First-principles data

HSE run on 2H-MoSe2 (space group P63/mmc), Sn on Mo's site (remark: a charge may not be stable) finished: trap level Et − Ev (+1/0) = 0.01 eV, trap depth Ec − Et (+1/0) = 1.40 eV
RPBE//rev-vdW-DF2 run on SiH3N(CH3)2 adsorbed on the O-precovered (12.1 nm⁻²), Si-terminated (112) surface of tetragonal MoSi2, slab area 1.24 × 10⁻¹⁴ cm² per cell (remark: the same calculation in rev-vdW-DF2 missed its lab check on clean surfaces; the surface itself rearranges; the layer has a lower arrangement that the search missed; may include a further rebuilding of the surface) finished: adsorption energy E_ads (negative = bound) = -0.18 eV, change in adsorption energy relative to the clean surface (positive = weaker binding) = 0.05 eV
DD-r2SCAN run on zinc-blende GaAs (space group F-43m), Pt on Ga's site, net spin 0 μB at charge -1 and 1 μB at charge -2 (remark: the spin is unsure; a lower electronic state was found; such values missed their lab check) finished: E_rel (q = -1, from the q = -2 geometry) = 0.22 eV, HR factor, q = -1, starting at the q = -2 geometry = 21, 1D effective phonon energy ħΩ, charge -1, -1/-2 CCD = 10 meV, E_rel (q = -2, from the q = -1 geometry) = 0.18 eV, HR factor, q = -2, starting at the q = -1 geometry = 21, 1D effective phonon energy ħΩ, charge -2, -1/-2 CCD = 8 meV
r2SCAN+rVV10 run on bare Si(100) in the p(2×2) buckled-dimer reconstruction, surface Si atom (bonded to 3 Si, and to C of the adsorbate; 0.3 Å below the adsorbate-free surface's top heavy atom) beside reacted AlMe2(OiPr) (split into C4H10AlO (on Si) and CH3 (on Si)), adsorbed at a surface density of 0.85 × 10¹⁴ per cm² (remark: other products may be lower) finished: smallest bonded Si–Si distance = 2.36 Å, length of the longest silicon–silicon bond = 2.41 Å, bond length between surface Si and adsorbate C = 1.89 Å
GGA-PBEsol run on trigonal BaSi2 (space group No. 164) finished: lattice constant a = 4.034 Å, cell parameter along the c axis = 5.203 Å; vs lab value: a = 4.047, c = 5.33 Å (experimental value quoted from Evers)
HSE06 on r2SCAN+rVV10 geometries run on freestanding HfO2 membrane with (011) faces and 7 cation layers, derived from the polar oIII polymorph (Pca2_1), bare slab, polar direction along c (remark: not checked against measurements; it may have no barrier to the lower form; only metastable; the k-mesh can miss a band edge) finished: bulk-referenced electron affinity (positive polarization face) = -0.14 eV, electron affinity of the P− face measured from the bulk EC = 2.05 eV
r2SCAN+rVV10 run on α-cristobalite SiO2(101) surface with 4.9 single silanol groups per nm², band of the rock of CH3 bonded to C (mixed with the rock of CH2 bonded to C and N; the 3rd highest in wavenumber of 3 such; one mode per cell) at the reacting site after the step O-H* + Hf(NEtMe)4 → O-Hf(NEtMe)3* + HNEtMe, computational cell 1.6 nm² in area (remark: the product may have lower forms) finished: contribution of the assigned motion to the band = 46 %
CCSD(T)//ωB97X-D3(BJ) run on dissociative electron capture by gaseous RhCl2Br to give RhCl2⁻ and atomic bromine (remark: not checked against measurements; a ground state's spin is unsure) finished: thermochemical onset at 0 K = -1.74 eV
rev-vdW-DF2 run on silicon incorporated at one Al lattice site 4.0 Å beneath the Al3Ta(110) surface (Al-terminated) (remark: this method missed its lab check on pure metals) finished: Si_Al defect formation energy with chemical potentials from solid Si and solid Al = 0.12 eV
transition-state theory on rev-vdW-DF2//r2SCAN+rVV10 run on bare Cu(111), HfCl4 adsorbed on a full inhibitor layer of ethanol (bound by EtOH → C2H5O* + ½ H2; 4.7 per nm²), 1.48 nm² cell, gas at 10 Pa (remark: not checked against measurements; with estimated vibrations) finished: log10(θ) at adsorption-desorption equilibrium for the intact molecule, 250 °C, reactions ignored = -10.4
rev-vdW-DF2 run on Mo(N(CH3)2)2 adsorbed on Mo(111) finished: net charge of the adsorbed species by Bader analysis = -0.49 e, work function change upon adsorption at one adsorbate per 1.2 nm² = -0.61 eV, wavenumber of the stiffest harmonic adsorbate mode = 2995 cm⁻¹
r2SCAN-D4/SMD//B3LYP-D4 run on aqueous cleavage of the Hf-O bond of Hf(OH)3-OZr(OH)3 (a cluster model of doped or mixed HfO2) by H3PO4, explicit solvation by 3 extra H2O, etchant conc. 1 M, alternate mechanism to the lowest found, via initial addition of the new ligand to the metal (remark: this method missed its lab check; the metal has fewer neighbors than in many solids, so may react far more easily than its film; the metal may hold too few waters; ωB97M-V's barriers on metals are below measured ones; forms with a further bridge, which can be much lower, were left out) finished: Δ‡G at 25 °C (greatest increase from the reactants or any preceding local minimum) = 80.2 kJ mol⁻¹
optB88-vdW//rev-vdW-DF2 run on TiI4 adsorbed on N/Ti-terminated TiN(100) (remark: the same calculation in rev-vdW-DF2 missed its lab check on binding energies; an adsorbed state has a lower form, perhaps behind a barrier) finished: ΔG_ads (harmonic approximation, 200 °C, 10 Pa) = -0.83 eV, ΔG_ads (harmonic approximation, 300 °C, 10 Pa) = -0.56 eV, ΔG_ads (harmonic approximation, 400 °C, 10 Pa) = -0.30 eV
r2SCAN on r2SCAN+rVV10 geometries run on a free-standing (011) film of 8 cation layers cut from monoclinic (P21/c) Hf0.5Zr0.5O2, Hf and Zr in alternate planes, with 2 H2O taken up on each face per 38 Å² cell (remark: not checked against measurements) finished: energy above the monoclinic bulk (space group P21/c), with H2O referenced to the free molecule at 0 K = 43.9 meV per cation
r²SCAN run on hydrogen–vacancy complex (one H in V_O) in low-density amorphous InGaZnO4 with ρ = 4.75 g/cm³, H bound to In/Zn at 1.76/1.93 Å, q = 0, no O closer to H than the one at 2.67 Å (remark: a learned potential made the glass) finished: Bader charge on H = -0.37 e
ωB97X-D3(BJ) run on gaseous BF(OH)⁻, singlet, anion of: fluoro(hydroxo)boron finished: harmonic normal-mode frequency no. 1 of 6 counted from the lowest = 500 cm⁻¹, harmonic normal-mode frequency no. 2 of 6 counted from the lowest = 561 cm⁻¹, harmonic normal-mode frequency no. 3 of 6 counted from the lowest = 900 cm⁻¹, harmonic normal-mode frequency no. 4 of 6 counted from the lowest = 1060 cm⁻¹, harmonic normal-mode frequency no. 5 of 6 counted from the lowest = 1093 cm⁻¹, harmonic normal-mode frequency no. 6 of 6 counted from the lowest = 3912 cm⁻¹
PBE0-D3(BJ)//ωB97X-D3(BJ) run on gas-phase dissociative electron attachment e⁻ + BF3(SMe2) → BF3⁻ + Me2S (remark: not checked against measurements) finished: thermochemical onset at 0 K = 0.91 eV
harmonic transition-state theory on rev-vdW-DF2 run on cyclo[CH(SiCl)CHCHCHCH](ads) → C5H5(ads) + SiCl(ads) over Ni/Si-terminated NiSi (111) (remark: this method missed its lab check on barriers; the saddle has no imaginary mode on a rigid slab) finished: log10(kf/s⁻¹) at 200 °C = 6.2, log10(kf/s⁻¹) at 300 °C = 7.4, log10(kf/s⁻¹) at 400 °C = 8.3, log₁₀(k_−1/s⁻¹), reverse step, per site with θ = 1 for each reacting adsorbate, T = 300 °C = -0.1
r²SCAN run on β-Si3N4, Rh_{i} center, lowest-energy structure taken separately for each charge (remark: not checked against measurements) finished: trap level Et − Ev (0/−1) = 3.08 eV, pressure coefficient of the (0/-1) charge transition level with respect to the valence band edge = -2 meV/GPa, shift per unit pressure of the (0/-1) trap depth measured from the conduction band edge, EC − ET = 17 meV/GPa
r²SCAN run on AlCo (space group No. 221), B bound to the Al vacancy, B coordination: 8 Co + 6 Al, vacancy E_f included, B ref.: B2H6 with H2 evolved, Al ref.: pure element (remark: not checked against measurements; run without spin, though r2SCAN would give the crystal moments) finished: solution energy without ZPE correction = 2.37 eV, ZPE-corrected solution energy = 1.97 eV
transition-state theory on optB88-vdW//r2SCAN+rVV10 (no better than guessing on published processes) run on natively oxidized Cu (modeled by Cu2O(100), 5.6 μ-OH/nm²) vs amorphous SiO2 (4.1 OH/nm²), initial uptake of tricarbonyl(1,3-cyclohexadiene)ruthenium with no inhibitor, 10 Pa precursor partial pressure (remark: r2SCAN+rVV10 missed its lab check on sticking probabilities; first steps on ideal surfaces, not a film's selectivity; one patch of a glass that a learned potential made; the limits are for a further step that takes 1 s or no time; the slab has a lower form; this approach missed its lab check on selectivity; uptake on SiO2 may be too low) finished: lower limit of log10(uptake rate on oxidized Cu / uptake rate on SiO2) at 150 °C = -9.6, lower limit of log10(uptake rate on oxidized Cu / uptake rate on SiO2) at 250 °C = -7.7, lower limit of log10(uptake rate on oxidized Cu / uptake rate on SiO2) at 350 °C = -6.5, upper limit of log10 of the uptake rate on oxidized Cu over that on SiO2 at 150 °C = -1.1, upper limit of log10 of the uptake rate on oxidized Cu over that on SiO2 at 250 °C = 0.7, upper limit of log10 of the uptake rate on oxidized Cu over that on SiO2 at 350 °C = 0.4
CCSD(T)//ωB97X-D3(BJ) run on gas-phase dissociative ionization e⁻ + In(vinyl)3 → In(vinyl)2 + C2H3⁺ + 2 e⁻ (remark: not checked against measurements) finished: thermochemical onset at 0 K = 11.76 eV
HSE06 on r2SCAN+rVV10 geometries run on ZrO2 in the tetragonal P42/nmc phase with 6.25% titanium substitution on the cation sublattice, lattice-matched to the polar phase's (001) plane under -3% biaxial strain, own minimum-energy orientation, cation disorder from a single Zr30Ti2O64 SQS (remark: the same calculation in r2SCAN+rVV10 missed its lab check) finished: energy relative to the polar o-phase (Pca2_1) film = -14.9 meV per formula unit
B3LYP-D4/C-PCM run on second intermediate in the aqueous cleavage of the Si-N bond of SiF3-NHSiH3 (a cluster model of silicon nitride) by F⁻, 3 further explicit waters, etchant at 1 mol/L, associative path; at this point: adduct finished: distance between the central Si and the leaving N = 1.781 Å, new Si–O bond length = 2.002 Å, new bond–leaving group bond angle = 88 degrees
LAK on r2SCAN geometries run on amorphous oxide with a metal composition of In:Ga:Zn = 2:1:1, H atom (of a hydroxyl; nearest O at 1.006 and 1.60 Å; its O has Zn at 1.97 Å (which has 4 O), Zn at 2.02 Å (4 O), In at 2.24 Å (6 O)) at interstitial H (charge +1; as a hydroxyl; nearest metals Zn at 2.2 Å, Ga at 2.4 Å, Zn at 2.4 Å, In at 2.6 Å and In at 2.8 Å) (remark: such values missed their lab check, which had only other elements; a learned potential made the glass) finished: ²H quadrupole coupling constant C_Q = 0.169 MHz, η (EFG) = 0.08
LDA run on an antiparallel bilayer of PtS2 on H-MoTe2 sliding from AbA BaC to AbA CbA stacking, sites lettered from the bottom, anions in capitals, strained to a common lattice (remark: not checked against measurements) finished: peak shear stress between the layers on leaving the AbA BaC registry = 652 MPa
ωB97M-V/C-PCM//B3LYP-D4 run on aqueous-phase Si–N bond scission via acidic hydrolysis with H3O⁺ at the Si(NH2)2-NH site of a Si(NH2)2NH(SiH2NH)2 ring cluster representing silicon nitride, 3 additional explicit water molecules, 1 M etchant, associative mechanism (remark: this method missed its lab check; in ωB97M-V/SMD it lies below a neighboring minimum, so is no barrier from that side) finished: ΔG(TS4) vs. separated reactants (H transfer, 25 °C) = 8.1 kJ mol⁻¹, free energy ΔG at 25 °C of transition state 5 (transfer of hydrogen) relative to the free reactants = 4.8 kJ mol⁻¹
ωB97M-V/SMD//B3LYP-D4 with no outer waters run on aqueous conversion of [In(C8H5O4)(OH)(H2O)4]⁺ (octahedral, singlet, ligand bound by 1 carboxyl O, protonated at carboxyl O) to [In(C8H5O4)(OH)(H2O)3]⁺ (octahedral, singlet, ligand bound by 2 carboxyl O, protonated at carboxyl O), balanced by liquid water; ligand, in any protonation state: phthalate (remark: not checked against measurements) finished: Gibbs energy change under standard-state conditions at 25 °C = -2.6 kJ mol⁻¹
r2SCAN + T-matrix run on wurtzite AlN, Gd_{Al} center, charge state q = 0 (remark: not checked against measurements) finished: resonant frequency of phonon–defect scattering = 3.0 THz
ωB97M-V//ωB97X-D3(BJ) run on appearance of Br⁺ from gaseous SOBr2 under electron impact (co-products: SOBr + 2 e⁻) (remark: not checked against measurements) finished: thermochemical onset at 0 K = 13.22 eV
scalar-relativistic ωB97M-V run on an isolated pair of neutral Ti and Te atoms, lowest electronic state found, relative to the separate atoms (remark: not checked against measurements) finished: E_int at R = 1.2 Å = 78.03 eV, E_int at R = 1.3 Å = 52.00 eV, E_int at R = 1.4 Å = 35.02 eV, E_int at R = 1.5 Å = 22.97 eV, E_int at R = 1.6 Å = 14.55 eV, E_int at R = 1.8 Å = 4.438 eV
ωB97X-D3(BJ) run on gaseous NBr3⁻, doublet, anion of: nitrogen tribromide finished: min. N-Br distance (centre to ligand) = 1.885 Å, longest N–Br distance from the central atom to a ligand = 2.612 Å, smallest Br–N–Br bond angle = 104 degrees, largest Br–N–Br bond angle = 108 degrees